Compound & Space group & Case & Theory & Remark & Atomic volume [Å³ per atom] & expt. \\
\hline
Mg$_{2}$SrN$_{2}$ & P-3m1 & +1.5% uniaxial strain along [1-100] & OFR2 & - & 14.3 & - \\
Al$_{5}$CuW$_{2}$ & P4/mmm & - & DFT (r2SCAN) & - & 14.5 & - \\
ZnCd$_{3}$S$_{4}$ & P-43m & at 1.5 GPa & WC & - & 22.6 & - \\
CuCsClI & Cmcm & - & BEEF-vdW & - & 36.1 & - \\
Mn$_{4}$Mg$_{4}$Si$_{3}$Ge & I4mm & - & DFT (r2SCAN) & not the ground state & 15.9 & - \\
monoclinic copper germanium sulfide & Cc & - & hybrid DFT (HSE06) & - & 18.6 & - \\
CaNa$_{2}$GeCl$_{6}$ & R3 & at 2 GPa & DFT (LDA) & - & 22.6 & - \\
C15 Co$_{2}$Ti & Fd-3m & +2% biaxial strain in the (110) plane & MEAM (force field) & - & 12.5 & unstrained Co2Ti (Fd-3m): volume = 12.55 Å³/atom (diffraction) \\